Calculated properties

With DD-RSH-CAM with spin-orbit coupling, we obtain for wulfenite (PbMoO<sub>4</sub>) (r2SCAN-optimized structure) a calculated direct gap E<sub>g</sub>^dir of 4.53 eV.
Calculations on Ca<sub>12</sub>Al<sub>14</sub>O<sub>33</sub> in No. 82 with PBEsol yield a heat of formation of -3.07 eV/atom. Experiment gives Ca12Al14O33 (I-43d) a formation enthalpy of -19414 kJ/mol (298 K).
With r²SCAN+rVV10, we obtain for YInO<sub>3</sub> in No. 185 an ε<sub>s</sub> of 12.3. In experiments on it, the static permittivity is 10 (hexagonal, 298 K, impedance analysis).
Calculations on Mo<sub>5</sub>Ge<sub>3</sub> in No. 193 with HSEsol yield a unit cell dimension a of 7.351 Å and a unit-cell parameter c of 5.049 Å.
Calculations on Cs<sub>2</sub>AgVS<sub>4</sub> in No. 70 with optB86b-vdW yield a unit cell dimension a of 5.792 Å, a lattice constant b of 13.898 Å and a unit-cell parameter c of 23.926 Å. As measured, Cs2AgVS4 (Fddd) has a = 5.846, b = 13.943, c = 24.241 Å (on the paper's own axes).
With PET-OMATPES (a learned potential that was trained on r²SCAN), at its own relaxed structure and not DFT's, we obtain for WOCl<sub>4</sub> in No. 79 a heat of formation of -1.36 eV/atom. In experiments on WOCl4 (I4), the formation enthalpy is -671 kJ/mol, or -1.16 eV/atom (298 K).
Calculations on RbPb<sub>2</sub>Br<sub>5</sub> in No. 140 with HSE06 yield a unit cell dimension a of 8.509 Å and a unit-cell parameter c of 15.255 Å. As measured, it has a = 8.43, c = 14.5 Å (K3_4).
Calculations on AuTeI in P21/c with r²SCAN0 yield a calculated band-gap energy of 2.29 eV. Experimentally, it has an optical gap of 0.9 eV (approximate value, spectral reflectance).
Calculations on MoPt2-type VPt<sub>2</sub> in No. 71 with LDA yield a unit cell dimension a of 2.688 Å, a lattice constant b of 3.759 Å and a unit-cell parameter c of 8.244 Å. Experiment gives it a = 2.73, b = 3.8, c = 8.323 Å (diffraction, on the paper's own axes).
Calculations on phase II CsNO<sub>3</sub> with optB86b-vdW yield a heat of formation of -1.16 eV/atom. In experiments on it, the formation enthalpy is -118.11 kcal/mol (298 K).
With r²SCANh, we obtain for K<sub>2</sub>EuGeSe<sub>5</sub> in No. 14 a heat of formation of -1.23 eV/atom.
Calculations on CdMoTeO<sub>6</sub> in No. 113 with PBE+U yield a calculated direct gap E<sub>g</sub>^dir of 3.35 eV. Measurements on CdMoTeO6 (P-421m) find a band gap of 3.59 eV (tetragonal).
With HSEsol, we obtain for GdNi in No. 63 a net spin moment of 3.68 μB per atom. Measurements on GdNi (Cmcm) find a saturation moment per atom of 3.7 μB (bulk magnetization).
Calculations on Tl<sub>2</sub>BiP<sub>2</sub>S<sub>7</sub> in No. 15 with BLYP (remark: it relaxed far from the starting structure) yield a unit cell dimension a of 24.667 Å, a lattice constant b of 7.082 Å, a unit-cell parameter c of 20.414 Å and a crystallographic angle β of 118.90 degrees.
With vdW-DF3-opt2, we obtain for L21 Ru<sub>2</sub>TiSn a unit cell dimension a of 6.253 Å.
Calculations on CsGdZnTe3 in Cmcm with revPBE yield a heat of formation of -1.14 eV/atom.
Calculations on cubic perovskite CsCaCl<sub>3</sub> (geometry optimized at the r²SCAN+rVV10 level) with HSE06 yield a calculated direct gap E<sub>g</sub>^dir of 7.07 eV.
Calculations on α-LiBO<sub>2</sub> with BLYP yield a cell volume per atom of 10.1 Å³/atom. In experiments on it, the volume is 9.26 Å³/atom (diffraction).
With optB88-vdW, we obtain for C15 HfV<sub>2</sub> a spin magnetic moment μ<sub>S</sub> on the vanadium atom of 0.00 μB.
Calculations on V<sub>2</sub>CAs MAX phase with optB86b-vdW yield a unit cell dimension a of 3.095 Å and a unit-cell parameter c of 11.322 Å. Measurements on it find a = 3.11, c = 11.3 Å (MAX phase).
Calculations on SrCu<sub>2</sub>O<sub>2</sub> in No. 141 with r²SCAN+D3 yield a unit cell dimension a of 5.406 Å and a unit-cell parameter c of 9.793 Å. As measured, it has a = 5.48, c = 9.82 Å.
With HSE06+D3, we obtain for witherite (BaCO<sub>3</sub>) in No. 62 a calculated direct gap E<sub>g</sub>^dir of 6.33 eV.
Calculations on hydroxyl topaz (Al<sub>2</sub>SiO<sub>4</sub>(OH)<sub>2</sub>) in No. 62 with HSE06 yield a calculated band-gap energy of 7.50 eV.
Calculations on LuFeO<sub>3</sub> orthoferrite with optB88-vdW yield a unit cell dimension a of 5.602 Å, a lattice constant b of 7.566 Å and a unit-cell parameter c of 5.193 Å. In the lab, LuFeO3 (Pnma) shows a = 5.215, b = 5.554, c = 7.564 Å (orthorhombic perovskite, Pbnm setting, powder XRD, on the paper's own axes).